Calculated properties

[DFT-PBEsol] Cs2PoCl6 [#225]: volume per atom = 32.4 Å3/atom
[r2SCAN+rVV10] SrAgZn [P4/nmm]: volume per atom = 25.3 Å3/atom
[DFT-HSE06] Sn5SSe2Te2 [#107]: volume per atom = 29.3 Å3/atom
[SevenNet-0 (machine-learned potential)] Al4AgNi2Rh [#123]: volume per atom = 13.5 Å3/atom
[DFT-r2SCAN] LiO [C2/m], at 3 GPa: volume per atom = 8.4 Å3/atom [lab value: LiO (P63/mmc) at ambient pressure: volume = 8.47 Å³/atom (diffraction)]
[MACE-MPA-0 (machine-learned potential)] AgSeO3 [#11], +4.5% equibiaxial strain in (001): volume per atom = 14.5 Å3/atom
[DFT-r2SCAN] β-MoB2 [#166], pressurized to 5 GPa: volume per atom = 9.0 Å3/atom [lab value: MoB2 (P6/mmm) at ambient pressure: volume = 8.14 Å³/atom (diffraction)]
[DFT-PBEsol] Ga2PSb [#8]: volume per atom = 24.0 Å3/atom
[PET-OMat-S+D3(BJ) (machine-learned potential)] chalcopyrite CuGaSe2 [I-42d], +1.5% biaxial strain in the (110) plane: volume per atom = 22.1 Å3/atom [lab value: unstrained CuGaSe2 (I-42d): volume = 21.76 Å³/atom (293 K, diffraction)]
[rev-vdW-DF2] Sn3ZnSr [#107]: volume per atom = 29.0 Å3/atom
[PBE0-1/3] AgLi4NBr2 [R-3m]: volume per atom = 16.2 Å3/atom
[DFT-r2SCAN] Sr4O2SBr2 [#12] (remark: doubtful: two programs disagree under PBEsol): volume per atom = 26.9 Å3/atom
[DFT-r2SCAN] Cu4Zr2Se5S [Cm]: volume per atom = 20.6 Å3/atom
[DFT-r2SCAN] Ba2P [#225]: volume per atom = 37.7 Å3/atom
[MACE-MPA-0 (machine-learned potential)] CrIr3 [R-3m]: volume per atom = 14.0 Å3/atom
[DFT-HSE06] Zn4S3Se [#115], pressurized to 16 GPa: volume per atom = 17.7 Å3/atom
[HSEsol] Hf5BN4 [I4/m]: volume per atom = 11.8 Å3/atom
[DFT-PBEsol] Zn2HgCdS4 [#156]: volume per atom = 22.0 Å3/atom
[MACE-MPA-0 (machine-learned potential)] BaSr2NbSn2O9 [P3m1]: volume per atom = 14.2 Å3/atom
[rev-vdW-DF2] SrGeF6 [#225], +2.4% equibiaxial strain in (111): volume per atom = 19.2 Å3/atom
[PET-MAD-S 1.6 (machine-learned potential)] GaCd2NaSeS3 [#8]: volume per atom = 25.0 Å3/atom
[DFT-HSE06] Hf6N2O [#162], pressurized to 5 GPa: volume per atom = 15.0 Å3/atom
[r2SCAN+D3(BJ)] 1T-VS2, uniaxial strain ε = +1.2% along [11-20]: volume per atom = 17.5 Å3/atom
[SCAN+rVV10] Ti4N [#65]: volume per atom = 14.5 Å3/atom